DFT results

Calculations on InAl₂As₂P (#156) with HSE03 yield a calculated electronic band gap of 1.45 eV. With DFT-HSE06, we obtain for elpasolite Cs₂LiYCl₆ (#225) (uniaxial [110] strain of +1%) a calculated electronic band gap of 6.37 eV. Experiment gives unstrained Cs2LiYCl6 (Fm-3m) a band gap of 7.5 eV (estimate from optical spectroscopy). Calculations on rutile SnO₂ (at 5 gigapascals) with DFT-PBEsol yield a calculated electronic band gap of 1.14 eV. In the lab, SnO2 (rutile, P42/mnm) at ambient pressure shows a band gap of 3.8 eV (powder, UV-vis-NIR diffuse reflectance). Calculations on CuAu-ordered Al₀.₅Ga₀.₅N ((001) in-plane biaxial strain of +1%) with r²SCAN+D3(BJ) yield a calculated electronic band gap of 3.40 eV. With DFT-PBEsol, we obtain for Al2SbCl (R-3m) (on the lattice of In2SbCl) a calculated electronic band gap of 0.00 eV. Calculations on Rb₂SrSnIBr₅ (#47) (at 0.5 gigapascals) with DFT-PBEsol yield a calculated electronic band gap of 1.01 eV. With HSE06@PBE, we obtain for SrI₂ (#225) a calculated electronic band gap of 4.04 eV. With HSE06@PBE, we obtain for SrMgOS (#160) (at 16 gigapascals) a calculated electronic band gap of 3.55 eV.